Calculated properties

HSE06@PBE run on tin(II) sulfate (SnSO4) (space group No. 62), nanosheet, N = 2 layers finished: ionization potential (IP) = 8.8 eV
DFT-LDA run on AgCu3O2, (0001) film, about 12 Å thick (on the ordered crystal's own axes) finished: ionization potential (IP) = 5.7 eV
SCAN run on Ga4Se3S, nanosheet (remark: doubtful) finished: ionization potential (IP) = 6.3 eV
DFT-LDA run on PbZnO2, nanosheet (remark: doubtful) finished: ionization potential (IP) = 4.2 eV
PBE+D3(BJ) run on Bi2Te3 (space group R-3m), sheet, 1 layer finished: ionization potential (IP) = 5.4 eV [expt.: Bi2Te3 (R-3m): ionisation energy = 5.3 eV (photoemission threshold)]
PBE0@PBE run on InGaS2 (space group P-3m1), sheet, 1 layer (remark: doubtful) finished: ionization potential (IP) = 7.4 eV
PBE0@PBE run on (010) AlGa3As4 surface (space group No. 8), 4.0 Å thick finished: ionization potential (IP) = 6.3 eV
BLYP run on indium(III) nitride (InN) (space group No. 216), (110) face, 3.5 Å thick finished: ionization potential (IP) = 5.2 eV
GGA-PBE run on (0001) SiSn surface (space group No. 187), H-terminated 14.1 Å slab finished: ionization potential (IP) = 4.4 eV
PBE+D3(BJ) run on BiMnSbTe4 (space group No. 160), nanosheet, 1L finished: ionization potential (IP) = 4.5 eV
optB88-vdW run on PAsO4 (space group No. 62), nanosheet, 1L finished: ionization potential (IP) = 8.7 eV
HSEsol run on Sn2GeSe6, neutral Sn-on-Se antisite (next to 1 Ge and 2 Sn) in a sheet, 27-atom cell (remark: doubtful) finished: ionization potential (IP) = 5.0 eV
GGA-PBE run on sinoite (disilicon dinitride oxide), (110) face, 9.4 Å thick finished: ionization potential (IP) = 6.9 eV
r²SCAN run on yttrium(III) oxide (Y2O3) (space group No. 167), (0001) face, 5.1 Å thick finished: ionization potential (IP) = 3.5 eV
TPSS run on (110) α-caesium chloride surface (space group No. 221), 8.6 Å thick finished: ionization potential (IP) = 5.4 eV [expt.: CsCl (Pm-3m): ionisation energy = 7.71 eV (photoelectric threshold)]
r²SCAN run on CsRb4Ca2As3 (space group I4/mmm), (100) surface, 10.9 Å film finished: ionization potential (IP) = 1.8 eV
GGA-PBE run on (100) Te8Se surface (space group No. 5), 3.7 Å thick finished: ionization potential (IP) = 5.0 eV
PBEsol+D3 run on CuPt-ordered InGaAs2 (space group R3m), (11-20) surface, 8.3 Å film finished: ionization potential (IP) = 4.9 eV
HSE06@PBE run on AlGaP2, film, in (11-20) orientation,, thickness ≈ 8 Å, indexed as {110} in the underlying cubic cell, N substituted for the outermost P finished: ionization potential (IP) = 5.5 eV
SCAN run on (11-20) Zn4CdSe5 surface (space group No. 160), 6.1 Å thick finished: ionization potential (IP) = 5.9 eV
GGA-PBEsol run on CdSnO2, nanosheet (remark: doubtful) finished: ionization potential (IP) = 5.2 eV
vdW-DF2 run on r-boron nitride, nanosheet, N = 4 layers (remark: doubtful) finished: ionization potential (IP) = 5.8 eV
PBE0@PBE run on (010) GaAl3P4 surface (space group No. 8), 5.8 Å thick finished: ionization potential (IP) = 6.6 eV
GGA-PBEsol run on (11-20) Ge5C surface (space group No. 156), 3.8 Å thick finished: ionization potential (IP) = 4.7 eV
GGA-PBEsol run on potassium bismuth disulfide (KBiS2) (space group No. 166), (11-20) face, 10.2 Å thick finished: ionization potential (IP) = 4.4 eV
r²SCAN run on KCNS (space group Pbcm), (010) surface, 16.4 Å film finished: ionization potential (IP) = 6.2 eV
r²SCAN run on LiCu2F5 (space group Cmcm), (001) surface, 14.6 Å film finished: ionization potential (IP) = 7.7 eV
PBE+D3(BJ) run on 2H-SnS2 (space group P-3m1), sheet, 2 layers finished: ionization potential (IP) = 6.7 eV [expt.: SnS2 (P-3m1): ionisation energy = 6.44 eV (single crystal, 300 K, slight surface contamination, possible band bending, XPS)]
SCAN run on InAl2As3 (space group Imm2), (010) surface, 18.7 Å film finished: ionization potential (IP) = 5.3 eV
revTPSS run on rutile SnO2 (space group P42/mnm), (001) surface, 8.0 Å film finished: ionization potential (IP) = 6.4 eV [expt.: SnO2 (rutile, P42/mnm): ionisation energy = 8.5 eV]
PBE+D3(BJ) run on ZrHf3S8 (space group No. 164), nanosheet, N = 2 layers finished: ionization potential (IP) = 6.3 eV
GGA-PBE run on GeSi3 (space group P2/m), (100) surface, 6.4 Å film, hydrogen-capped finished: ionization potential (IP) = 4.9 eV